Computed values

r²SCAN gives ordered Cd0.5Zn0.5Se [P3m1] (using the CdZnS2 cell parameters) a mean NN distance of 2.409 Å and a mean bond length between the Se site and its 4 nearest neighbours of 2.445 Å. PBE+D3(BJ) gives ScTaCl8 [P2] (shear strain of +2.25% between the [010] and [100] directions) a mean NN distance of 2.341 Å, a shortest Ta–X distance (X in the first shell) of 2.258 Å and a longest center-to-vertex distance in the Ta coordination polyhedron of 2.501 Å. GGA-PBE gives Cr5Co10In4Bi [R-3m] a heat of formation of 0.23 eV/atom. r²SCAN predicts that ordered Mg0.25Cd0.25Zn0.5Te [Cm] ((001) in-plane biaxial strain of +1.5%, no out-of-plane cell relaxation) has an E_strain of 3.932 meV atom⁻¹ and a direction-averaged in-plane stress σip (positive for tension) of 1.388 GPa. GGA-PBEsol gives ordered Hf0.25Zr0.75O2 [P-4m2] (shear strain of +3.6% between the [110] and [001] directions) a mean NN distance of 2.068 Å, a shortest Hf–X distance (X in the first shell) of 2.058 Å and a longest center-to-vertex distance in the Hf coordination polyhedron of 2.070 Å. DFT-LDA predicts that Zn3SSe2 [P3m1] (+1% uniaxial strain along [1-100]) has a CBM effective mass of 0.11 m_0. GGA-PBEsol gives Cu3Al [P4/mmm] (under uniaxial strain of -4.5% in the [001] direction) a mean atomic volume of 12.0 Å^3/atom. GGA-PBEsol gives CoNi2Cu2 [R-3m] (-0.5% (10-10) biaxial strain) a strain perpendicular to the (10-10) plane of 0.409 %. GGA-PBEsol predicts that Ba3ZrTi2O9 [P4/mmm] (shear strain of +4.5% between the [100] and [001] directions) has an E_strain of 9.013 meV atom⁻¹ and a stress in shear of 4.833 GPa. SevenNet-0 (machine-learned potential) predicts that HfZr3CN3 [P3m1] (shear strain of +0.75% between the [1-100] and [0001] directions) has an E_strain of 0.198 meV atom⁻¹ and a stress in shear of 0.681 GPa. GGA-PBEsol predicts that GdCo3B2 [P6/mmm] has a mean atomic volume of 10.6 Å^3/atom. In the lab, it shows a volume of 11.29 Å³/atom (diffraction). GGA-PBEsol predicts that ordered Cd0.6Hg0.2Zn0.2Te [Cm] has a lowest ω_opt(Γ) (< 0 if imaginary) of 22.98 cm^-1. rSCAN gives RhNiCu [I4mm] (-1% (001) biaxial strain) an electronic DOS in a window of about ±0.2 eV centered on the Fermi energy of 0.923 states/eV per atom, a Fermi velocity averaged over the Fermi surface of 3.641 10⁵ m/s, a spin polarisation in the vicinity of the Fermi level of -57.52 % and a maximum atom-resolved spin moment of 0.841 μ_B. GFN1-xTB (tight binding) gives AlP [P-6m2] a mean atomic volume of 18.1 Å^3/atom. rev-vdW-DF2 gives ordered Sn0.2Ge0.8S0.6Te0.4 [R3m] (uniaxial strain ∥ [1-100]: -4.5%, transverse dimensions constant) an E_strain of 16.55 meV atom⁻¹ and a uniaxial stress σ (positive in tension) of -4.946 GPa. GGA-PBEsol gives ordered Sn0.125Si0.875 [Amm2] a calculated density of 3.026 g/cm³, a mean NN distance of 2.379 Å, an a-axis length of 3.934 Å, a lattice parameter b of 7.885 Å, a unit-cell parameter c of 11.16 Å and a mean bond length between the Sn site and its 4 nearest neighbours of 2.518 Å.